Calculated properties

compound, symmetry, case, theory, remark, result, experiment
(10-1)-oriented AgC3O3N2H3S surface, "P21/c, No. 14", -, band alignment in G0W0 (on r2SCAN's bands), -, E_vac − E_VBM at the G0W0 level 8.17 eV; depth of the G0W0 conduction band minimum below the vacuum level at the most stable surface 2.09 eV, -
(10-10)-oriented Al4SiC4 surface, "P63mc, No. 186", -, band alignment in G0W0 (on r2SCAN's bands), -, E_vac − E_VBM at the G0W0 level 5.47 eV; depth of the G0W0 conduction band minimum below the vacuum level at the most stable surface 3.27 eV, -
sphalerite (ZnS), -, (110) surface, band alignment in G0W0 (on r2SCAN's bands), -, E_vac − E_VBM at the G0W0 level 7.34 eV; depth of the G0W0 conduction band minimum below the vacuum level at the most stable surface 3.64 eV, "ionisation energy 7.5 eV ((110) face, photoemission), electron affinity 3.8 eV ((110) face, photoemission ionisation energy minus band gap)"
(111)-oriented half-Heusler ZrPdSn surface, -, -, band alignment in G0W0 (on r2SCAN's bands), edges about 0.4 eV deeper on a face of like energy, E_vac − E_VBM at the G0W0 level 4.45 eV; depth of the G0W0 conduction band minimum below the vacuum level at the most stable surface 3.77 eV, -
SmBi2O4Br, P4/mmm, (001) surface, band alignment in G0W0 (on r2SCAN's bands), 4f levels left out, E_vac − E_VBM at the G0W0 level 8.00 eV; depth of the G0W0 conduction band minimum below the vacuum level at the most stable surface 5.42 eV, -
(0001)-oriented α-Al2O3 surface, "R-3c, No. 167", -, band alignment in G0W0 (on r2SCAN's bands), -, E_vac − E_VBM at the G0W0 level 8.68 eV; depth of the G0W0 quasiparticle conduction band edge below the vacuum level -0.66 eV, Al2O3 (phase not stated): electron affinity 1.92 eV
(11-20)-oriented CdGaAsS surface, "R3m, No. 160", -, band alignment in G0W0 (on r2SCAN's bands), -, E_vac − E_VBM at the G0W0 level 6.14 eV; depth of the G0W0 conduction band minimum below the vacuum level at the most stable surface 4.49 eV, -
(11-20)-oriented ferroelectric LiNbO3 surface, -, -, band alignment in G0W0 (on r2SCAN's bands), -, E_vac − E_VBM at the G0W0 level 9.38 eV; depth of the G0W0 conduction band minimum below the vacuum level at the most stable surface 3.99 eV, LiNbO3 (R3c): electron affinity 1.5 eV
Y2O2(O2), "C2/m, No. 12", (11-1) surface, band alignment in G0W0 (on r2SCAN's bands), -, E_vac − E_VBM at the G0W0 level 7.33 eV; depth of the G0W0 conduction band minimum below the vacuum level at the most stable surface 0.85 eV, -
(111)-oriented antifluorite Mg2Ge surface, "Fm-3m, No. 225", -, band alignment in G0W0 (on r2SCAN's bands), -, E_vac − E_VBM at the G0W0 level 3.80 eV, -
(010)-oriented BaGe2O5 surface, "Cmce, No. 64", -, band alignment in G0W0 (on r2SCAN's bands), -, E_vac − E_VBM at the G0W0 level 7.03 eV; depth of the G0W0 quasiparticle conduction band edge below the vacuum level 2.33 eV, -
(010)-oriented wurtz-stannite Ag2CdSiS4 surface, -, atoms: as cut, band alignment in G0W0 (on r2SCAN's bands), -, E_vac − E_VBM at the G0W0 level 6.02 eV; depth of the G0W0 quasiparticle conduction band edge below the vacuum level 3.65 eV, -